First-principles data

Q: What does PET-OMAD-S (machine-learned potential) give for In₃Ti (I4/mmm)?
A: The elastic tensor component C44 is 41.05 GPa, the Poisson's ratio (Voigt–Reuss–Hill average) is 0.273, the longitudinal sound speed in the polycrystalline material is 4.207 km/s, the speed of sound (shear waves, polycrystal) is 2.351 km/s and the Debye temperature ΘD from the average sound velocity is 284.9 K.

Q: What does PET-OMAD-S (machine-learned potential) give for GaInPd₂Ti₂ (P6̄m2)?
A: The elastic tensor component C44 is 27.45 GPa, the Poisson's ratio (Voigt–Reuss–Hill average) is 0.351, the longitudinal sound speed in the polycrystalline material is 4.831 km/s, the speed of sound (shear waves, polycrystal) is 2.317 km/s and the Debye temperature ΘD from the average sound velocity is 308.8 K.

Task: estimate the MACE-MPA-0 (machine-learned potential) result for O₆Ti₅Zr (P6̄2m).
Answer: elastic tensor component C44 57.92 GPa, Γ-point frequency of the computational cell's topmost phonon branch 479.0 1/cm, enthalpy of mixing ΔH_mix from the P6̄2m end members TiO and ZrO 0.923 meV per atom, Poisson's ratio (Voigt–Reuss–Hill average) 0.341, longitudinal sound speed in the polycrystalline material 6.810 km/s and speed of sound (shear waves, polycrystal) 3.344 km/s

Task: estimate the MACE-MPA-0 (machine-learned potential) result for AgCa₃ (P6̄m2).
Answer: elastic tensor component C44 10.89 GPa, Poisson's ratio (Voigt–Reuss–Hill average) 0.349, longitudinal sound speed in the polycrystalline material 3.409 km/s, speed of sound (shear waves, polycrystal) 1.643 km/s and Debye temperature ΘD from the average sound velocity 165.9 K

Task: estimate the PET-OMat-S (machine-learned potential) result for CoGe₂IrSi₂ (R3̄m).
Answer: elastic tensor component C44 50.09 GPa, Poisson's ratio (Voigt–Reuss–Hill average) 0.386, longitudinal sound speed in the polycrystalline material 4.823 km/s, speed of sound (shear waves, polycrystal) 2.082 km/s and Debye temperature ΘD from the average sound velocity 282.0 K

Task: estimate the DFT (PBEsol) result for In₅PSb₄ (I4̄).
Answer: elastic tensor component C44 29.26 GPa, Poisson's ratio (Voigt–Reuss–Hill average) 0.293, empirically estimated Vickers hardness 3.363 GPa, longitudinal sound speed in the polycrystalline material 3.697 km/s, speed of sound (shear waves, polycrystal) 1.999 km/s and Debye temperature ΘD from the average sound velocity 208.1 K

Task: estimate the PET-MAD-S 1.6 (machine-learned potential) result for CaInAlTe4 (P4/nbm).
Answer: elastic tensor component C44 15.17 GPa, Poisson's ratio (Voigt–Reuss–Hill average) 0.281, longitudinal sound speed in the polycrystalline material 3.042 km/s, speed of sound (shear waves, polycrystal) 1.680 km/s and Debye temperature ΘD from the average sound velocity 172.4 K

Q: What does SevenNet-0 (machine-learned potential) give for BaInSr₂ (P4mm)?
A: The elastic tensor component C44 is 8.73 GPa, the Poisson's ratio (Voigt–Reuss–Hill average) is 0.310, the longitudinal sound speed in the polycrystalline material is 2.707 km/s, the speed of sound (shear waves, polycrystal) is 1.420 km/s and the Debye temperature ΘD from the average sound velocity is 131.9 K.

Task: estimate the MACE-MPA-0 (machine-learned potential) result for CGe₄ (R3m).
Answer: elastic tensor component C44 28.29 GPa, Poisson's ratio (Voigt–Reuss–Hill average) 0.343, empirically estimated Vickers hardness 4.531 GPa, longitudinal sound speed in the polycrystalline material 4.775 km/s, speed of sound (shear waves, polycrystal) 2.337 km/s and Debye temperature ΘD from the average sound velocity 296.6 K

Task: estimate the DFT (PBEsol) result for InAlPSb (P-4m2).
Answer: elastic tensor component C44 36.76 GPa, Poisson's ratio (Voigt–Reuss–Hill average) 0.288, empirically estimated Vickers hardness 4.462 GPa, longitudinal sound speed in the polycrystalline material 4.684 km/s, speed of sound (shear waves, polycrystal) 2.556 km/s and Debye temperature ΘD from the average sound velocity 282.8 K

Q: What does PET-MAD-S 1.6 (machine-learned potential) give for CMgScY₂ (P4/mmm)?
A: The elastic tensor component C44 is 55.76 GPa, the Poisson's ratio (Voigt–Reuss–Hill average) is 0.217, the longitudinal sound speed in the polycrystalline material is 6.275 km/s, the speed of sound (shear waves, polycrystal) is 3.771 km/s and the Debye temperature ΘD from the average sound velocity is 438.2 K.

Task: estimate the Stillinger-Weber (force field) result for Cd₆HgS₆Se (R3m).
Answer: elastic tensor component C44 33.80 GPa, Poisson's ratio (Voigt–Reuss–Hill average) 0.247, longitudinal sound speed in the polycrystalline material 4.517 km/s, speed of sound (shear waves, polycrystal) 2.619 km/s and Debye temperature ΘD from the average sound velocity 294.9 K

Task: estimate the PET-OMAD-S (machine-learned potential) result for Hf4C2SiSn (P-6m2).
Answer: elastic tensor component C44 103.8 GPa, Poisson's ratio (Voigt–Reuss–Hill average) 0.249, longitudinal sound speed in the polycrystalline material 4.798 km/s, speed of sound (shear waves, polycrystal) 2.772 km/s and Debye temperature ΘD from the average sound velocity 362.9 K

Q: What does PET-OMAD-S+D3(BJ) (machine-learned potential) give for BKLi₂N₂ (I4/mmm)?
A: The elastic tensor component C44 is 24.51 GPa, the Poisson's ratio (Voigt–Reuss–Hill average) is 0.290, the longitudinal sound speed in the polycrystalline material is 7.038 km/s, the speed of sound (shear waves, polycrystal) is 3.829 km/s and the Debye temperature ΘD from the average sound velocity is 572.1 K.

Task: estimate the EAM (force field) result for AlFe₂Pd₂ (R3̄m).
Answer: elastic tensor component C44 34.79 GPa, Poisson's ratio (Voigt–Reuss–Hill average) 0.378, longitudinal sound speed in the polycrystalline material 4.620 km/s, speed of sound (shear waves, polycrystal) 2.049 km/s and Debye temperature ΘD from the average sound velocity 288.8 K

Task: estimate the PET-OMat-S (machine-learned potential) result for Au₂MgSc (P4/mmm).
Answer: elastic tensor component C44 40.48 GPa, Poisson's ratio (Voigt–Reuss–Hill average) 0.339, longitudinal sound speed in the polycrystalline material 3.523 km/s, speed of sound (shear waves, polycrystal) 1.739 km/s and Debye temperature ΘD from the average sound velocity 217.7 K

Task: estimate the r2SCAN meta-GGA result for O₃Y₂ (R3̄c).
Answer: elastic tensor component C44 68.35 GPa, Γ-point frequency of the computational cell's topmost phonon branch 585.9 1/cm, Poisson's ratio (Voigt–Reuss–Hill average) 0.304, longitudinal sound speed in the polycrystalline material 6.790 km/s, speed of sound (shear waves, polycrystal) 3.601 km/s and Debye temperature ΘD from the average sound velocity 490.6 K
Experiment gives O3Y2 (Ia-3) a Poisson's ratio of 0.299 (polycrystal, 293 K) and a longitudinal speed of sound of 6.931 km/s (polycrystal, 99.7% dense, ultrasonic). Experiment gives O3Y2 (cubic, Ia-3) a transverse speed of sound of 3.609 km/s (polycrystal, 298 K, resonance) and a Debye temperature of 465 K (single crystal).

Task: estimate the rigid-ion Morse (force field) result for Ca₄O₅Zn (I4).
Answer: elastic tensor component C44 50.54 GPa, Poisson's ratio (Voigt–Reuss–Hill average) 0.261, longitudinal sound speed in the polycrystalline material 7.268 km/s, speed of sound (shear waves, polycrystal) 4.131 km/s and Debye temperature ΘD from the average sound velocity 583.8 K

Task: estimate the PET-OMAD-S (machine-learned potential) result for HfIn₃Zr₂ (P4/mmm).
Answer: elastic tensor component C44 81.36 GPa, Poisson's ratio (Voigt–Reuss–Hill average) 0.294, longitudinal sound speed in the polycrystalline material 4.175 km/s, speed of sound (shear waves, polycrystal) 2.253 km/s and Debye temperature ΘD from the average sound velocity 271.2 K

Task: estimate the PET-OMat-S (machine-learned potential) result for Co4AsP3SeS3 (R3).
Answer: elastic tensor component C44 113.1 GPa, Γ-point frequency of the computational cell's topmost phonon branch 421.4 1/cm, enthalpy of mixing ΔH_mix from the R3 end members Co₄P₄SeS₃ and Co₄As₄SeS₃ 20.50 meV per atom, Poisson's ratio (Voigt–Reuss–Hill average) 0.207, longitudinal sound speed in the polycrystalline material 6.882 km/s and speed of sound (shear waves, polycrystal) 4.181 km/s

Q: What does SevenNet-0 (machine-learned potential) give for CuGeSr₂ (R3m)?
A: The elastic tensor component C44 is 1.87 GPa and the Poisson's ratio (Voigt–Reuss–Hill average) is 0.306.

Task: estimate the PET-OMat-S (machine-learned potential) result for AgSn₄ (I4/mmm).
Answer: elastic tensor component C44 3.21 GPa and Poisson's ratio (Voigt–Reuss–Hill average) 0.424

Q: What does PET-OMat-S (machine-learned potential) give for Cu₂InO₄Y (R3̄m) (1/1 superlattice)?
A: The elastic tensor component C44 is 40.43 GPa, the Poisson's ratio (Voigt–Reuss–Hill average) is 0.298, the longitudinal sound speed in the polycrystalline material is 5.902 km/s, the speed of sound (shear waves, polycrystal) is 3.168 km/s and the Debye temperature ΘD from the average sound velocity is 427.5 K.

Task: estimate the PET-OMAD-S+D3(BJ) (machine-learned potential) result for AgCl₃Mg (R3̄).
Answer: elastic tensor component C44 6.18 GPa, Poisson's ratio (Voigt–Reuss–Hill average) 0.398, longitudinal sound speed in the polycrystalline material 4.062 km/s, speed of sound (shear waves, polycrystal) 1.670 km/s and Debye temperature ΘD from the average sound velocity 204.8 K